PBE+D3(BJ) run on W2MoS4Se2 (Cm), sheet, N = 2 layers finished: hole mass (harmonic mean over directions) = 0.975 m_e
DFT-HSE06 run on NaYbS2 (R-3m), (11-20) surface, slab thickness = 7.7 Å (remark: 4f levels left out) finished: electron affinity = 2.15 eV
DFT-r2SCAN run on AgNiCuAl (P4mm), (110) surface, slab thickness = 4.1 Å (remark: doubtful) finished: density of states within about 0.2 eV of the Fermi level = 0.447 states/eV per atom
PBE+D3(BJ) run on ordered W0.5Mo0.5Se2 (C2/m), sheet, N = 2 layers finished: electron affinity = 3.84 eV
DFT-r2SCAN run on LiNH2O3 (P21/c) (remark: doubtful) finished: hole mass (harmonic mean over directions) = 6.209 m_e
DFT-PBEsol run on C11b MoSi2, (001) surface, slab thickness = 11.7 Å finished: mean distance to the nearest neighbour = 2.543 Å, distance between the film's outermost nuclei = 10.20 Å, shortest distance between two atoms = 2.496 Å
DFT-r2SCAN run on Ta2VC3 (Immm), (001) surface, slab thickness = 9.3 Å finished: work function = 3.79 eV
DFT-PBEsol run on tsumgallite (HGaO2) finished: volume = 8.1 Å³ per atom [lab value: volume = 8.21 Å³/atom (303 K, diffraction)]
DFT-HSE06 run on rock-salt PbTe (Fm-3m), (001) surface, slab thickness = 16.1 Å finished: calculated band gap = 1.17 eV [lab value: bulk PbTe (rock salt, Fm-3m): band gap = 0.32 eV (300 K, earlier experiment)]
DFT (LDA) run on PbSnSSe (R3m), (11-20) surface, slab thickness = 8.5 Å finished: electron affinity = 3.94 eV
DFT-PBE run on Cd2ZnTe3 (P3m1), (11-20) surface, slab thickness = 4.6 Å finished: electron affinity = 3.40 eV
DFT-PBE run on rhombohedral Al4C3 (R-3m) finished: lattice constant a = 3.354 Å, lattice constant c = 25.12 Å [lab value: a = 3.338, c = 24.989 Å (X-ray diffraction)]
DFT-PBE run on Fe (I4/mmm) finished: density of states within about 0.4 eV of the Fermi level = 1.271 states/eV per atom, largest spin moment on one atom = 1.589 μB [lab value: Fe (fcc, Fm-3m): ordered moment = 0.7 μB (for Fe, metastable fcc phase)]
DFT-PBEsol run on Ti2NbN3 (I4/mmm), (001) surface, slab thickness = 19.2 Å finished: work function = 3.28 eV
DFT-PBE run on CdInAlO4 (R3m) finished: elastic constant C13 = 118.0 GPa, elastic constant C33 = 270.6 GPa, elastic constant C44 = 24.50 GPa, Poisson's ratio (Hill average) = 0.383, longitudinal speed of sound in a polycrystal = 5.812 km/s, transverse speed of sound in a polycrystal = 2.534 km/s
LAK run on Li4PCl (R-3m) (remark: doubtful: it includes the strain energy of another functional's geometry) finished: formation energy = -1.12 eV per atom
HSE06@PBE run on tetragonal AgGaS2, (110) surface, slab thickness = 4.0 Å finished: calculated band gap = 3.64 eV [lab value: bulk AgGaS2 (I-42d): band gap = 2.7 eV (77 K, photoluminescence excitation)]
MACE-MPA-0 (machine-learned potential) run on AlGa7C2O8 (P1) finished: transverse speed of sound in a polycrystal = 3.066 km/s, elastic Debye temperature = 423.3 K
AM05 run on ScInCS (P3m1), neutral vacancy on the indium sublattice (VIn), 36-atom supercell, referenced to the pure elements (remark: doubtful: it includes the strain energy of another functional's geometry) finished: formation energy = 3.91 eV
DFT (LDA) run on MgSiO3 (C2/m), (100) surface, 12.3 Å film (remark: doubtful: it includes the strain energy of another functional's geometry) finished: surface energy = 0.49 J/m²
DFT-PBE run on CsRbSnI6 (F-43m) finished: highest zone-centre vibration of the computed cell = 151.1 cm⁻¹
DFT-r2SCAN run on L12 FeNi3 (Pm-3m) (remark: doubtful: it includes the strain energy of another functional's geometry) finished: energy of mixing from Fe and Ni in the Fm-3m structure = -314.8 meV/atom
DFT (LDA) run on ZrTiN (Pmn21), neutral Ti vacancy, 24-atom cell finished: density of states within about 0.4 eV of the Fermi level = 0.654 states/eV per atom
PBE+D3(BJ) run on MgZn2O3 (P3m1), (11-20) surface, slab thickness = 9.7 Å finished: electron affinity = 4.05 eV